Calculations on ordered Y2Hf0.5Zr0.5N3 [C2/m, monoclinic] (-1.2% biaxial strain in the (001) plane) with r2SCAN+SOC yield an atomic volume of 13.3 Å³ per atom.
Calculations on KMg4As3 [P4/mmm, tetragonal] with PET-MAD-S 1.6+D3(BJ) (machine-learned potential) yield an atomic volume of 24.7 Å³ per atom.
With DFT-r2SCAN, we obtain for lime (CaO) (-1.6% uniaxial strain along [110]) an atomic volume of 13.7 Å³ per atom. Measurements on unstrained CaO (Fm-3m) find a volume of 13.94 Å³/atom (298 K, diffraction).
With LAK, we obtain for CoIn [Pm-3m] an atomic volume of 16.6 Å³ per atom.
With DFT-HSE06, we obtain for alpha-CuInSe2 an atomic volume of 24.9 Å³ per atom. In experiments on CuInSe2 (I-42d), the volume is 24.24 Å³/atom (diffraction).
Calculations on TaGe2 [P6222] (at 15 GPa) with HSE12s yield an atomic volume of 14.8 Å³ per atom. In experiments on TaGe2 (P6222) at ambient pressure, the volume is 15.79 Å³/atom (diffraction).
Calculations on chalcopyrite BeGeN2 (+0.8% biaxial strain in the (001) plane) with DFT (LDA) yield an atomic volume of 9.1 Å³ per atom.
Calculations on Sr4SnSe5 [R-3m, rhombohedral] with OFR2 yield an atomic volume of 29.3 Å³ per atom.
Calculations on MnFe2ZnN [P4/mmm] (+1% biaxial strain in the (110) plane) with DFT-HSE06 yield an atomic volume of 11.9 Å³ per atom.
Calculations on WAg8 [I4/mmm, tetragonal] with SevenNet-l3i5 (machine-learned potential) yield an atomic volume of 18.0 Å³ per atom.
Calculations on ordered Mg0.5Zn0.5S0.25Se0.75 [P3m1, trigonal] (-1% uniaxial strain along [11-20]) with SevenNet-0 (machine-learned potential) yield an atomic volume of 24.3 Å³ per atom.
With DFT-PBEsol, we obtain for Al3N2P [Imm2, orthorhombic] an atomic volume of 13.1 Å³ per atom.
With EAM (force field), we obtain for MgCuAl [Imma, orthorhombic] (at 15 GPa) an atomic volume of 14.7 Å³ per atom.
With DFT-PBEsol, we obtain for Cs5H3F2 [C2/m, monoclinic] (-1.2% biaxial strain in the (001) plane) an atomic volume of 28.1 Å³ per atom.
With PET-OMAD-S (machine-learned potential), we obtain for ordered Mg0.25Zn0.75Se0.75Te0.25 [P3m1, trigonal] (-1% biaxial strain in the (11-20) plane) an atomic volume of 24.5 Å³ per atom.
Calculations on CdS [R3m, rhombohedral] with SevenNet-l3i5+D3(BJ) (machine-learned potential) yield an atomic volume of 25.3 Å³ per atom. When CdS (F-43m) is measured, the volume is 24.81 Å³/atom (diffraction).
Calculations on BaMgPH [P63mc] with DFT-r2SCAN yield an atomic volume of 23.1 Å³ per atom.
With PET-MAD-S 1.6 (machine-learned potential), we obtain for RuAu3 [Cmmm, orthorhombic] an atomic volume of 16.5 Å³ per atom.
Calculations on ordered Mg0.5Zn0.5S [R3m, rhombohedral] (-3% biaxial strain in the (0001) plane) with DFT-r2SCAN yield an atomic volume of 20.2 Å³ per atom.
With TM, we obtain for Rb2PdF2Br2 [Pmm2, orthorhombic] an atomic volume of 26.6 Å³ per atom.
Calculations on Al2Se2Te [I41md, tetragonal] with rSCAN yield an atomic volume of 28.8 Å³ per atom.
Calculations on CsTlBa2Br6 [R3, rhombohedral] with DFT-PBEsol yield an atomic volume of 43.4 Å³ per atom.
Calculations on SrFeRhP2 [I-4m2, tetragonal] with SevenNet-0 (machine-learned potential) yield an atomic volume of 17.9 Å³ per atom.
Calculations on Li5PS [P4/mmm, tetragonal] with PET-OMat-S (machine-learned potential) yield an atomic volume of 14.1 Å³ per atom.